Simulation summary

Calculations on TaWTe<sub>4</sub> (P-6m2) with rev-vdW-DF2 yield an atomic volume of 26.5 Å^3/atom.
With PBEsol, we obtain for Si<sub>5</sub>C<sub>3</sub>Ge<sub>2</sub> (I-4m2) (+1.2% uniaxial strain along [001]) an a-axis lattice constant of 3.294 Å, a lattice parameter c of 25.46 Å, a ρ<sub>calc</sub> of 3.868 g/cc, an average nearest-neighbor distance ⟨d<sub>NN</sub>⟩ of 2.014 Å, a shortest C–neighbor distance in the first coordination shell of 1.927 Å and a maximum first-shell bond length around carbon of 1.948 Å.
With HSE06@PBE, we obtain for beta-H<sub>2</sub>CdO<sub>2</sub> (-1.6% biaxial strain in the (0001) plane) a calculated minimum vertical band gap of 3.690 eV.
Calculations on MoReS<sub>4</sub> (P-6m2) (at 4 GPa) with PBE+D3(BJ) yield a N(E) within ~0.2 eV of E<sub>F</sub> of 0.487 states/eV per atom.
With EAM (force field), we obtain for TaW<sub>4</sub>Mo<sub>3</sub> (Cmmm) a minimum optical phonon frequency ω<sub>min</sub> at the Γ point (imaginary modes negative) of 48.04 cm⁻¹.
When Co3S4 (Fd-3m) is measured, the formation enthalpy is -360 kJ/mol (298 K, thermochemical tables). Calculations on spinel Co<sub>3</sub>S<sub>4</sub> with PET-OMat-S (machine-learned potential) yield an E<sub>f</sub> of -0.45 eV/atom.
With PBE, we obtain for HfNb3O8 (Immm) a N(E) within ~0.4 eV of E<sub>F</sub> of 0.555 states/eV per atom.
With r2SCAN, we obtain for ordered Hf<sub>2.5</sub>Zr<sub>2.5</sub>Pt<sub>3</sub> (Amm2) an atomic volume of 19.5 Å^3/atom.
With r²SCAN+rVV10, we obtain for InB<sub>2</sub>N<sub>3</sub> (Fmm2) a m<sub>e</sub>* of 0.42 m_0.
Calculations on WTiSSe<sub>3</sub> (P3m1) (+3% biaxial strain in the (0001) plane) with LDA yield a N(E) within ~0.2 eV of E<sub>F</sub> of 0.236 states/eV per atom, a total energy per atom referenced to zero strain of 22.92 meV per atom and an average in-plane stress (σ<sub>xx</sub> + σ<sub>yy</sub>)/2 (tensile > 0) of 6.013 GPa.
In the lab, unstrained GaN (2H, P63mc) shows a band gap of 3.4 eV. With HSE06@PBE, we obtain for wurtzite GaN (P6<sub>3</sub>mc) (+3% biaxial strain in the (11-20) plane, other dimensions held) a calculated minimum vertical band gap of 2.570 eV.
With LDA, we obtain for Pb<sub>2</sub>TiSnO<sub>6</sub> (P4mm) an E<sub>f</sub> of -2.21 eV/atom.
Calculations on ScTaO<sub>4</sub> (Pmn2<sub>1</sub>) with HSE03 yield a calculated minimum vertical band gap of 5.570 eV.
Calculations on NaLiTa2O6 (R3) with PBE yield a m<sub>e</sub>* of 0.91 m_0.
With WC, we obtain for Cs<sub>3</sub>NbO<sub>8</sub> (I-42m) a m<sub>e</sub>* of 1.78 m_0.
Calculations on ordered NiGe<sub>0.5</sub>Si<sub>0.5</sub> (Pmc2<sub>1</sub>) (+3% uniaxial strain along [001]) with PBE yield an a-axis lattice constant of 3.349 Å, a b lattice parameter of 5.736 Å, a lattice parameter c of 5.452 Å, a ρ<sub>calc</sub> of 6.916 g/cc, an average nearest-neighbor distance ⟨d<sub>NN</sub>⟩ of 2.331 Å and a shortest Si–neighbor distance in the first coordination shell of 2.303 Å.
Calculations on In2GaAl3N6 (Cm) (+1.5% biaxial strain in the (001) plane) with optB88-vdW yield a calculated electronic band gap of 1.81 eV.
Calculations on A15 V<sub>3</sub>Ga (Pm-3n) (+2.25% uniaxial strain along [001]) with LDA yield a N(E) within ~0.2 eV of E<sub>F</sub> of 1.862 states/eV per atom.
With PBEsol, we obtain for HfZrTi2N4 (Pmmm) a N(E) within ~0.2 eV of E<sub>F</sub> of 0.390 states/eV per atom.
Calculations on ordered In<sub>0.5</sub>Ga<sub>0.5</sub>N (Cm) (-1.5% uniaxial strain along [001]) with PET-MAD-S 1.6 (machine-learned potential) yield an atomic volume of 13.3 Å^3/atom.
With SevenNet-l3i5 (machine-learned potential), we obtain for ZrTaSe<sub>2</sub>Te<sub>2</sub> (P2/m) (remark: doubtful: it relaxed to a cell whose proportions differ from the given one's by over 8%) an E<sub>f</sub> of -0.80 eV/atom.
Calculations on LaMg (Pm-3m) (on the lattice of LaZn) with RPBE yield a N(E) within ~0.2 eV of E<sub>F</sub> of 0.897 states/eV per atom and an average v<sub>F</sub> of 4.330 10⁵ m/s.
With PET-MAD-S 1.6+D3(BJ) (machine-learned potential), we obtain for Ga<sub>2</sub>AlSb<sub>3</sub> (Imm2) (at 4.5 GPa) an atomic volume of 26.6 Å^3/atom.
Experiment gives unstrained Fe (Im-3m) a volume of 11.78 Å³/atom (298 K, diffraction). With r2SCAN, we obtain for Fe (I4/mmm) (+2.4% uniaxial strain along [001]) an atomic volume of 11.6 Å^3/atom.